With LDA, we obtain for FeNbF₆ in Fm3̄m a net magnetic moment μ of 0.38 μB per atom.
With TM, we obtain for KZnP in P63/mmc an average volume per atom of 23.5 Å^3/atom. Measurements on it find a volume of 24.48 Å³/atom (diffraction).
Calculations on PdHgF₆ in R3̄ with r²SCAN yield an average volume per atom of 13.9 Å^3/atom.
Calculations on Pt₇Ga in Fm3̄m with LDA yield a calculated band gap of 0.00 eV.
With r²SCAN, we obtain for HfIr2Ga in I4/mmm an average volume per atom of 15.6 Å^3/atom.
With PBEsol, we obtain for NbNi4Ga in P-1 (remark: doubtful: the average over energy may be far from the value at the Fermi level itself, and can even change the other way) a density of states within about 0.4 eV of the Fermi energy of 0.682 states/eV per atom.
With evGW0@r²SCAN, we obtain for Rb₂AuAs in Cmcm (using the Cs₂AuAs cell parameters) a calculated band gap of 1.68 eV.
Calculations on Ca₂NiPt₃ in R3̄m with r²SCAN yield a density ρ of 11.34 g/cm³, a mean NN distance of 2.743 Å, a lattice parameter a of 5.428 Å, a cell length c of 12.47 Å and a ⟨d⟩ from the Ni site to its 6 NNs of 2.603 Å.
With RPA@r²SCAN, we obtain for VCoSi in P63mc a formation energy per atom of -0.43 eV per atom.
With PET-MAD-S 1.6 (machine-learned potential), we obtain for Mg₅ZnS₂Te₄ in P3m1 (under biaxial strain of -1.2% in the (0001) plane) (remark: without LO-TO splitting) a highest-frequency Γ mode without LO–TO splitting of 374 cm^-1.
Calculations on PtPd₃Mn₄ in I4/mmm (-3.6% [100] uniaxial strain, lateral dimensions fixed) with r²SCAN yield a density of states within about 0.4 eV of the Fermi energy of 0.336 states/eV per atom, a highest Γ-point phonon frequency of the simulation cell of 250.8 cm^-1, a largest local magnetic moment (spin contribution) of 4.138 μ_B, a ΔE vs. the undeformed cell of 13.91 meV per atom and a uniaxial stress σ (positive in tension) of -8.569 GPa.
Calculations on SnSTe in C2/m with rev-vdW-DF2 (remark: doubtful: it includes the strain energy of another functional's geometry) yield a formation energy per atom of -0.25 eV per atom.
With PBEsol+DMFT, we obtain for CuAl2-type FeSn₂ (remark: not the ground state) a calculated band gap of 0.00 eV.
With LDA, we obtain for AlZrIn₆ in P4/mmm a density of states within about 0.2 eV of the Fermi energy of 0.365 states/eV per atom.
With PBEsol, we obtain for Al₄CS₄ in Cmc2₁ a transverse sound velocity v_t of the polycrystalline aggregate of 3.948 km/s and a Θ_D (elastic) of 485.1 K.
With r²SCAN, we obtain for NaGaSe₂ in P3̄m1 (remark: doubtful: two programs disagree under PBEsol) an average lattice thermal conductivity at room temperature of 1.819 W/mK, a κ_lat ⊥ c at room temperature of 2.027 W/mK and an isotopically pure lattice thermal conductivity κ_pure at room temperature, averaged over x, y and z of 1.827 W/mK.
With r²SCAN+D3(BJ), we obtain for V₃S₃SeTe₂ in Cm (using the Mo₃S₃SeTe₂ cell parameters) a mean NN distance of 2.439 Å and a ⟨d⟩ from the V site to its 6 NNs of 2.491 Å.
Calculations on Cu₂MgSiS₄ in Pc with PBEsol yield a bulk modulus B of 82 GPa.
Calculations on ordered Na₀.₈Li₀.₂I in R3̄m with HISS+SOC yield a calculated band gap of 4.79 eV.
Calculations on Hf₂ZrRh in P4/mmm with r²SCAN yield a lowest ω_opt(Γ) (< 0 if imaginary) of 79.85 cm^-1.
With HSE06, we obtain for K₂SrZn₂S₄ in C2/m a lattice parameter a of 15.84 Å, a b-axis length of 4.043 Å, a cell length c of 8.030 Å, a density ρ of 3.010 g/cm³, a mean NN distance of 2.614 Å and a conventional unit cell angle β of 114.3 deg.
Calculations on Hf₂PtS₄Se₂ in P3m1 with LDA (remark: doubtful: it includes the strain energy of another functional's geometry) yield a formation energy per atom of -1.21 eV per atom.
With PBEsol, we obtain for orthorhombic SrZrO₃ in Pnma (shear strain of +6.75% between the [010] and [100] directions) a ΔE vs. the undeformed cell of 17.53 meV per atom and a shear stress of 6.064 GPa.
With PET-MAD-S 1.6+D3(BJ) (machine-learned potential), we obtain for In₄AlAsBi₄ in R3m an average volume per atom of 34.4 Å^3/atom.